Calculated properties

Calculations on CrFeB8 (space group P2/m) ((001) biaxial strain, ε∥ = +2.4%, ε⊥ = 0) with DFT (PBEsol) yield a computed band gap Eg of 0.00 eV.
Calculations on ordered Sn0.125Si0.375Ge0.5 (space group P-43m) with DFT (PBEsol) yield a VRH Poisson's ratio of 0.232, an empirically predicted hardness HV of 7.176 GPa, a polycrystalline P-wave velocity of 5.532 km s⁻¹, a transverse acoustic velocity vT in polycrystalline form of 3.268 km s⁻¹ and a Debye temperature from elastic wave velocities of 378.9 K.
Calculations on Ag2NiO2 (space group R-3m) with LAK yield a N(E) within ~0.2 eV of EF of 0.400 states/eV per atom, a spin polarisation in the vicinity of the Fermi level of 82.97 % and a maximum local spin moment of 0.967 μB.
With DFT (PBEsol), we obtain for MgZnGe2O6 (space group R3) (-1% biaxial strain in the (0001) plane) a computed lowest direct bandgap of 3.200 eV.
With optB88-vdW, we obtain for CuSn3O4 (space group P4mm) (under biaxial strain of +1% in the (001) plane) a N(E) within ~0.2 eV of EF of 0.211 states/eV per atom.
With PET-OMat-S (machine-learned potential), we obtain for SnO2 (space group P6222) a volume of 23.1 Å^3/atom. When SnO2 (P42/mnm) is measured, the volume is 11.92 Å³/atom (diffraction).
With PBE+D3(BJ), we obtain for ordered W0.5Mo0.5O2 (space group Cm) a formation energy per atom of -1.91 eV/atom.
Calculations on rhombohedral Fe2S3O12 (under biaxial strain of +1% in the (0001) plane) with DFT (PBEsol) yield a total magnetic moment per atom of 0.59 μB per atom.
Calculations on SnWO5 (space group I4mm) with DFT (PBEsol) (remark: doubtful) yield an electron band mass of 1.09 m0.
Calculations on InGaAlSb3 (space group Cm) with DFT (r2SCAN) yield an avg. NN distance at the Sb site (4 neighbors) of 2.725 Å.
With PET-OMat-S+D3(BJ) (machine-learned potential), we obtain for ordered Ga0.5Al0.5N (space group P3m1) (remark: without LO-TO splitting) a highest phonon wavenumber at q = 0 (without LO–TO splitting) of 706 cm^-1.
With DFT (PBEsol), we obtain for AgCrF3 (space group I4/mcm) (ferromagnetic) a total magnetic moment per atom of 0.75 μB per atom.
With PBE+U, we obtain for CsVMo2O8 (space group P-3m1) (pressure: 4 GPa) a volume of 17.2 Å^3/atom. Experiment gives CsVMo2O8 (P-3m1) at ambient pressure a volume of 18.45 Å³/atom (diffraction).
With DFT (PBE), we obtain for TiNbC (space group P3m1) (-1.5% biaxial strain in the (0001) plane, other dimensions held) an average nearest-neighbor distance of 2.136 Å, a minimum distance from C to its nearest neighbors of 2.116 Å and a maximum first-shell C–neighbour separation r_max of 2.174 Å.
Calculations on Hf3S4Se2 (space group P-3m1) (ordered P-3m1 structure with 33% unlike-atom pairs) with B3LYP yield a computed band gap Eg of 1.67 eV.
With PBE+D3(BJ), we obtain for ordered MoSe1.5Te0.5 (space group P3m1) an electron band mass of 0.61 m0.
With RPBE, we obtain for a 2D form of Bi2BrICl4 (strained +0.5% along both in-plane axes) an electron band mass of 0.75 m0.
With DFT (PBE), we obtain for Sc3InAl2N6 (space group P4mm) (under biaxial strain of -0.8% in the (001) plane) a strain along the (001) plane normal of 0.648 %.
Calculations on LiPd2Sn (space group Fm-3m) with PET-OMat-S (machine-learned potential) yield a modulus of rigidity (Hill average) of 17.69 GPa, a Young's modulus (Voigt–Reuss–Hill average) of 50.25 GPa, a second-order elastic constant C11 of 107.8 GPa, a second-order elastic constant C12 of 104.6 GPa, a second-order elastic constant C44 of 51.61 GPa and a VRH Poisson's ratio of 0.421.
Calculations on ordered InP0.5As0.5 (space group P-4m2) (under biaxial strain of +2.4% in the (001) plane) with DFT (PBEsol) yield a lowest zone-center optical phonon frequency (negative if imaginary) of 54.85 cm^-1.
Calculations on BaAl2HfO6 (space group R32) with DFT (PBEsol) yield a volume of 10.8 Å^3/atom.
With DFT (PBE), we obtain for Co2NiSi6 (space group Immm) (pressure: 10 GPa) a cell parameter a of 3.734 Å, a b of 5.283 Å, a cell parameter along the c axis of 11.19 Å, a ρ_calc of 5.189 g cm⁻³, an average nearest-neighbor distance of 2.278 Å and a minimum distance from Ni to its nearest neighbors of 2.296 Å.
With DFT (r2SCAN), we obtain for TiTaAlC (space group P-3m1) (under biaxial strain of -3% in the (0001) plane) a computed band gap Eg of 0.00 eV.
With DFT (PBE), we obtain for Mg2LuLaFe2 (space group Pnma) a maximum local spin moment of 2.030 μB.